DFT results

When zircon LuO4V is calculated with revPBE (remark: the highest of several in any direction), the longitudinal-optical (LO) phonon frequency at the Brillouin zone center is 916 cm-1.

We ran DFT-HSE06 on Tl3VS4 (I-43m) (on the r2SCAN+rVV10 structure) and found that its calculated VBM–CBM gap is 2.73 eV. As measured, it has a band gap of 1.76 eV (cubic, photoconductivity).

We ran SCAN on MnPS3 (C2/m) and found that its lattice parameter along the a axis is 6.045 Å, its cell length b is 10.476 Å, its c is 6.950 Å and its angle β between lattice vectors a and c is 106.61 °. Experimentally, it has a = 6.078, b = 10.533, c = 6.789 Å (monoclinic layered, single crystal, single-crystal XRD, on the paper's own axes).

When NiPS3 (C2/m, no. 12) is calculated with optB88-vdW, the calculated VBM–CBM gap is 0.59 eV. When it is measured, the optical gap is 1.8 eV (roughly, the onset of absorption above weak d–d peaks, between 10 and 400 K, by spectroscopic ellipsometry, on a single crystal).